MACE-MPA-0 (machine-learned potential) gives Li$_2$GaBO$_4$ in I$\bar{4}$, tetragonal a lowest optical-branch frequency at the BZ center (negative for an imaginary mode) of 247.4 1/cm.

PBEsol gives NaAlSe$_2$ in C2/c, monoclinic (under biaxial strain of +1.6% in the (001) plane) a lowest optical-branch frequency at the BZ center (negative for an imaginary mode) of 64.20 1/cm.

BEEF-vdW predicts that H$_3$SBr in R3m, rhombohedral (remark: doubtful: it relaxed to a cell whose proportions differ from the given one's by over 8%) has a lowest optical-branch frequency at the BZ center (negative for an imaginary mode) of 95.66 1/cm.

PBEsol predicts that La$_3$SbAs$_2$ in Immm, orthorhombic has a near-Fermi-level density of states (DOS, window half-width ≈ 0.2 eV) of 0.144 states/eV per atom, a G$_{VRH}$ of 37.46 GPa, a Young's modulus (Voigt–Reuss–Hill average) of 94.38 GPa, a Voigt-Reuss-Hill Poisson ratio ν$_{VRH}$ of 0.260, a longitudinal sound speed in the polycrystalline material of 4.275 km/s and a polycrystalline transverse sound velocity of 2.436 km/s.

HSE06 predicts that MgCdSTe in R3m, rhombohedral has an E$_{form}$ of -0.94 eV/atom.

LDA predicts that cinnabar-type HgSe in P3221 has a V/N of 24.2 Å³/atom. Experimentally, HgSe (F-43m) has a volume of 27.98 Å³/atom (diffraction).

r²SCAN+SOC gives Ti$_3$N in P6$_3$22, hexagonal a V/N of 13.8 Å³/atom.

r2SCAN predicts that TiMo$_2$Si$_2$C$_5$ in R3m, rhombohedral (under biaxial strain of +2% in the (0001) plane) (remark: without LO-TO splitting) has a top zone-centre optical mode of 778 1/cm.